Simulation summary

| Formula | Symmetry | Case | measured | Functional | Mean atomic volume [Å³/atom] |
|---|---|---|---|---|---|
| NaLiSc2Te4 | P4/mmm | - | - | AM05 | 26 |
| LiAg2H6 | P321 | - | - | PET-OMat-S (machine-learned potential) | 9 |
| akimotoite (MgSiO3) | R-3 | - | volume 8.75 Å³/atom (diffraction) | DFT-PBEsol | 9 |
| Cu3HgC | Pm-3m | biaxially strained by +2.4% in the (001) plane | - | DFT-PBE | 13 |
| EuNaInHg | P4/nmm | - | - | DFT-PBE | 28 |
| SnGeF8 | C2/m | - | - | PBE+D3(BJ) | 13 |
| MoPtP2F2 | P3m1 | at 1.5 GPa | - | rev-vdW-DF2 | 16 |
| TiO2 | P3121 | - | TiO2 (P42/mnm): volume 10.40 Å³/atom (diffraction) | DFT (LDA) | 19 |